cubic perovskite CaSnO3 (Pm-3m), at 10 GPa
functional: HSE06@PBE
calculated min. direct gap: 5.379 eV

HfGeSn3S5Se5 (P3m1, no. 156)
functional: PBE+D3(BJ)
mean atomic volume: 23.0 Å3/atom

elpasolite Cs2LiLaI6
functional: PBEsol
remark: doubtful
reciprocal of the direction-averaged inverse hole effective mass: 0.935 mₑ

In3AuSn (Cm, no. 8), (001) biaxial strain, ε = +1.2%
functional: PBEsol
remark: doubtful
E_strain: 2.283 meV atom⁻¹

Mg3ZnO4 (R-3m), +1% uniaxial strain along [11-20]
functional: r²SCAN
E_strain: 0.848 meV atom⁻¹
uniaxial stress (tension positive): 2.855 GPa

K2TaVO6 (Amm2, no. 38)
functional: LDA
conduction-band effective mass: 0.73 mₑ

Si3GeSn2 (Imm2, no. 44), (001) biaxial strain, ε = -2%
functional: r²SCAN
calculated energy gap: 0.00 eV

RbLaCuO3 (Imm2, no. 44), at p = 8 GPa
functional: PBEsol
lattice parameter a: 3.538 angstrom
b-axis lattice constant: 3.950 angstrom
lattice constant c: 12.18 angstrom
density: 6.553 g/cm^3
mean nearest-neighbour distance: 2.078 angstrom
shortest La nearest-neighbour distance: 2.210 angstrom

α-V2O5, (100) biaxial strain, ε = +1%
functional: PBEsol
calculated energy gap: 1.83 eV
expt.: unstrained V2O5 (Pmmn): band gap 2.1 eV

TiSi3O8 (C2/m, no. 12), (010) biaxial strain, ε = +0.75%
functional: PBE
mean atomic volume: 8.8 Å3/atom

Pt6GeSi2 (P31m, no. 157), (0001) biaxial strain, ε = +1.5%
functional: WC
calculated energy gap: 0.00 eV

Ti5AlSiC3 (R3m, no. 160)
functional: PBEsol
DOS within ~0.2 eV of EF: 0.332 states/eV per atom

TaSi3C2Ge2 (Pm, no. 6), +0.8% strain applied along the [100] axis
functional: PW91
calculated energy gap: 0.00 eV

Pb2TiSnO6 (P4/mmm, no. 123), at p = 2.5 GPa
functional: PBE
lattice parameter a: 4.039 angstrom
lattice constant c: 8.022 angstrom
density: 8.590 g/cm^3
mean nearest-neighbour distance: 2.146 angstrom
average of the 6 shortest interatomic distances from the Ti site: 1.989 angstrom

WMoSe3Te, free-standing 2D crystal, +1.5% in-plane uniaxial strain perpendicular to the shortest lattice vector
functional: PBE
conduction-band effective mass: 0.46 mₑ

E-phase TiNiSi
functional: r²SCAN
mean atomic volume: 13.0 Å3/atom
expt.: volume 13.19 Å³/atom (diffraction)

Hg5Se2Te3 (R3m, no. 160), (001) biaxial strain, ε = +1%
functional: SevenNet-l3i5 (machine-learned potential)
lowest q = 0 optical phonon frequency ν_opt (minus sign if imaginary): 15.28 1/cm

CdCl2 (R-3m), -1.5% uniaxial strain along [1-100]
functional: PET-OMat-S+D3(BJ) (machine-learned potential)
remark: without LO-TO splitting
ω_max(Γ): 223 1/cm

SnGe4SeTe4 (Cm, no. 8), (010) biaxial strain, ε = -2%
functional: r²SCAN
mean atomic volume: 27.3 Å3/atom

Ag4InBi (R3, no. 146)
functional: PET-OMat-S (machine-learned potential)
K0: 61 GPa

GaAlN2 (P3m1), +3% biaxial strain in the (0001) plane
functional: vdW-DF2
conduction-band effective mass: 0.23 mₑ

GaAlP2 (R3m, no. 160), shear strain of +3.6% between the [0001] and [1-100] directions
functional: GFN1-xTB (tight binding)
remark: without LO-TO splitting
ω_max(Γ): 395 1/cm

Cd2SeTe (P3m1, no. 156)
functional: LDA
enthalpy of formation: -0.40 eV atom⁻¹

Ca2Ge (P63/mmc, no. 194)
functional: LDA
DOS within ~0.2 eV of EF: 0.092 states/eV per atom